Simulation summary

Formula & Space group & System & Method & Remark & Result & measured \\
\hline
ZrSe3 & P21/m & sheet, 1 layer & DFT (LDA) & - & ionization potential 5.44 eV & - \\
hexagonal K$_6$MgO$_4$ & P6$_3$mc, #186 & neutral antisite potassium on the magnesium sublattice, 44-atom simulation cell & optB88-vdW & - & net spin moment of the cell 0.964 μB; largest spin moment on one atom 0.211 μB & - \\
3C-GaP & - & (1 1 0) surface, 11.5 Å slab & HSE06@PBE & - & ionization potential 5.75 eV & ionisation energy = 5.95 eV ((110) face) \\
In & I4/mmm & (001) surface, 9.1 Å film & PW91 & - & work function 3.92 eV & In (I4/mmm): work function = 4.12 eV \\
BSbO4 & I-4 & neutral B vacancy, 24-atom cell, from the pure elements & DFT-r2SCAN & doubtful: two programs disagree under PBEsol & formation energy 10.99 eV & - \\
rhombohedral Ga$_2$Al$_2$As$_3$Sb & R3m, #160 & (11$\bar{2}$0) surface, 8.2 Å slab & DFT-PBEsol & - & electron affinity 4.19 eV & - \\
FeSe & P63/mmc & (10-10) surface, 12.9 Å film & DFT-PBEsol & - & work function 4.97 eV & FeSe (P4/nmm): work function = 5.05 eV (on the (001) face, by laser photoemission, on a cleaved crystal) \\
alumotantite (AlTaO$_4$) & - & neutral aluminum vacancy, supercell size: 48 atoms, reference: pure elements & DFT-PBEsol & - & formation energy 12.23 eV & - \\
tetragonal Fe$_5$CoRhPd$_3$ & P4mm, #99 & - & PET-OMat-S (machine-learned potential) & - & formation energy -0.03 eV/atom & - \\
tetragonal Cd$_5$S$_2$Se$_2$Te & I$\bar{4}$m2, #119 & - & DFT-PBEsol & without LO-TO splitting & highest zone-center phonon 265 cm-1 & - \\
rhombohedral Cu$_2$SeBr & R3m, #160 & bromine-site chlorine, 25% Cl substitution & revPBE+SOC & - & density of states within about 0.4 eV of the Fermi level 0.549 states/eV per atom & - \\
CsCl-type ZrRu & - & - & DFT-PBEsol & - & density of states within about 0.4 eV of the Fermi level 0.360 states/eV per atom & - \\
rhombohedral LuTlSe$_2$ & R$\bar{3}$m, #166 & selenium-site phosphorus, 7.14% P substitution & DFT-r2SCAN & - & lattice constant a 4.083 Å; lattice constant c 22.96 Å; mean distance from the doped site to its 3 nearest neighbours 2.755 Å; change in volume per atom -1.356 % & - \\
orthorhombic CoNiAsP & Pmm2, #25 & - & DFT-PBE & - & formation energy -0.34 eV/atom & - \\
tetragonal YTh & P4/mmm, #123 & - & optB88-vdW & - & volume 31.8 Å³/atom & - \\
monoclinic ordered Hf$_{0.6}$Zr$_{0.4}$N & C2/m, #12 & nitrogen-site carbon (next to 6 Hf), 1-in-15 replacement & DFT-PBE & - & density of states within about 0.4 eV of the Fermi level 0.299 states/eV per atom & - \\
tetragonal InGaTe$_5$ & I$\bar{4}$, #82 & (1 0 0) surface, 11.9 Å slab & DFT-r2SCAN & - & electron affinity 4.36 eV & - \\
face-centered cubic Ni & - & (3 1 1) surface, 14.5 Å slab & PET-OMat-S (machine-learned potential) & - & surface energy 2.46 J/m2 & Ni (Fm-3m): mean surface energy = 1.9 J/m² (at high temperature, weighted wire creep) \\
triclinic SnSeS & P1, #1 & two-dimensional (2D) nanosheet, 2-layer stack & DFT (LDA) & doubtful & electron affinity 5.66 eV & - \\
trigonal HfZr$_2$S$_6$ & P$\bar{3}$m1, #164 & (11$\bar{2}$0) surface, 4.7 Å slab & DFT-PBE & - & ionization potential 4.89 eV & - \\
tetragonal MgCd$_2$ZnSe$_4$ & I$\bar{4}$, #82 & - & DFT-PBE & - & hole mass (harmonic mean over directions) 0.247 m_e & - \\
monoclinic TaMnGe$_4$ & C2/m, #12 & (1 0 0) surface, 4.1 Å slab & DFT-PBEsol & - & surface energy 1.26 J/m2 & - \\
WTiO4 & Cmmm & (010) surface, 13.7 Å film & DFT-PBEsol & - & work function 4.77 eV & - \\
trigonal Nb$_2$W$_2$S$_5$Se$_3$ & P3m1, #156 & selenium-site iodine (site 2 of 3), 1-in-9 replacement & DFT-r2SCAN & doubtful: it includes the strain energy of another functional's geometry & substitution energy 0.37 eV & - \\
2H-InAs & - & (10$\bar{1}$0) surface, 11.3 Å slab & RPBE & - & theoretical band gap 0.59 eV & InAs (wurtzite, P63mc): band gap = 0.48 eV (nanostructure, 10 K, polarized photocurrent spectroscopy) \\
orthorhombic In$_3$P$_2$As & Pmm2, #25 & neutral arsenic self-interstitial, 24-atom simulation cell & DFT-HSE06 & doubtful: the run may have ended in a false, metastable or unconverged electronic or spin state & theoretical gap between filled and empty levels 0.000 eV; net spin moment of the cell 0.000 μB; largest spin moment on one atom 0.000 μB & - \\
rhombohedral TiCrC$_2$ & R$\bar{3}$m, #166 & (11$\bar{2}$0) surface, 7.3 Å slab & DFT-r2SCAN & doubtful: it includes the strain energy of another functional's geometry & surface energy 2.97 J/m2 & - \\
alpha-Na$_2$IrO$_3$ & - & neutral sodium vacancy (site 3 of 3), 36-atom simulation cell & DFT-PBEsol & - & mean outward shift of the defect site's first shell of neighbours 0.046 Å; largest shift of a host atom 0.107 Å & - \\
orthorhombic PdSe$_2$ & Pbca, #61 & neutral antisite palladium on the selenium sublattice, 24-atom simulation cell & rVV10 & - & density of states within about 0.4 eV of the Fermi level 0.616 states/eV per atom & - \\
211 MAX phase Zr$_2$AlC & - & (11$\bar{2}$0) surface, 4.9 Å slab & DFT-PBEsol & - & surface energy 2.23 J/m2 & - \\
AgCu & R-3m & (11-20) surface, 8.3 Å film & DFT-r2SCAN & - & density of states within about 0.2 eV of the Fermi level 0.312 states/eV per atom & - \\
monoclinic TiGe$_2$O$_6$ & C2, #5 & (0 0 1) surface, 17.3 Å slab & DFT-PBE & - & ionization potential 8.30 eV & - \\